[r2SCAN meta-GGA] LaNi (space group Cmcm): density = 7.217 g/cm³, nearest-neighbor distance averaged over all atoms = 2.827 Å, unit cell dimension a = 3.818 Å, lattice parameter b = 11.02 Å, lattice parameter c = 4.322 Å, mean distance d_avg of the 9 nearest atoms from the Ni site = 2.933 Å; vs measured: a = 3.907, b = 10.81, c = 4.396 Å (on the paper's own axes)
[r2SCAN meta-GGA] MgPb2SSnTe3 (space group Pm): density = 6.567 g/cm³, nearest-neighbor distance averaged over all atoms = 2.875 Å, unit cell dimension a = 7.714 Å, lattice parameter b = 4.343 Å, lattice parameter c = 7.859 Å, β (conventional cell) = 111.0 °
[HSE06 hybrid DFT] I6Na2RbTl3 (space group C2/m): density = 4.907 g/cm³, nearest-neighbor distance averaged over all atoms = 3.371 Å, unit cell dimension a = 8.556 Å, lattice parameter b = 14.70 Å, lattice parameter c = 8.590 Å, β (conventional cell) = 109.4 °
[r2SCAN meta-GGA] InGa6As5Bi2 (space group Imm2): density = 6.051 g/cm³, nearest-neighbor distance averaged over all atoms = 2.541 Å, unit cell dimension a = 4.160 Å, lattice parameter b = 4.191 Å, lattice parameter c = 41.74 Å, mean distance d_avg of the 4 nearest atoms from the Bi site = 2.723 Å
[r2SCAN+rVV10] GeSi9C2 (space group P3m1): density = 2.693 g/cm³, nearest-neighbor distance averaged over all atoms = 2.167 Å, unit cell dimension a = 3.734 Å, lattice parameter c = 17.84 Å, mean distance d_avg of the 4 nearest atoms from the Ge site = 2.345 Å
[HSE06 hybrid DFT] OS2Sc6Se6 (space group Imm2): density = 2.844 g/cm³, nearest-neighbor distance averaged over all atoms = 2.352 Å, unit cell dimension a = 12.12 Å, lattice parameter b = 12.67 Å, lattice parameter c = 6.263 Å, avg. 1NN shell distance (Sc site) = 2.462 Å
[r2SCAN meta-GGA] MgCoAl4O8 (space group F-43m): density = 4.005 g/cm³, nearest-neighbor distance averaged over all atoms = 1.919 Å, unit cell dimension a = 8.089 Å, mean distance d_avg of the 4 nearest atoms from the Mg site = 1.943 Å
[r2SCAN meta-GGA] Ni4Ru5 (space group I4/mmm): density = 11.08 g/cm³, nearest-neighbor distance averaged over all atoms = 2.583 Å, unit cell dimension a = 7.768 Å, lattice parameter c = 3.676 Å, mean distance d_avg of the 12 nearest atoms from the Ru site = 2.592 Å
[HSE06 hybrid DFT] AlAs2GaIn2P2 (space group Ima2): density = 4.616 g/cm³, nearest-neighbor distance averaged over all atoms = 2.450 Å, unit cell dimension a = 8.179 Å, lattice parameter b = 8.185 Å, lattice parameter c = 11.57 Å
[r2SCAN meta-GGA] CrMn7 (space group I4/mmm) (remark: doubtful): density = 7.024 g/cm³, nearest-neighbor distance averaged over all atoms = 2.547 Å, unit cell dimension a = 4.180 Å, lattice parameter c = 11.81 Å, avg. 1NN shell distance (Mn site) = 2.677 Å
[r2SCAN meta-GGA] MgNi2Zr (space group P42/mmc): density = 6.334 g/cm³, nearest-neighbor distance averaged over all atoms = 2.687 Å, unit cell dimension a = 6.216 Å, lattice parameter c = 6.321 Å
[r2SCAN meta-GGA] Au5NbV4 (space group P4/mmm): density = 13.60 g/cm³, nearest-neighbor distance averaged over all atoms = 2.764 Å, unit cell dimension a = 2.764 Å, lattice parameter c = 20.48 Å, mean distance d_avg of the 12 nearest atoms from the Au site = 2.809 Å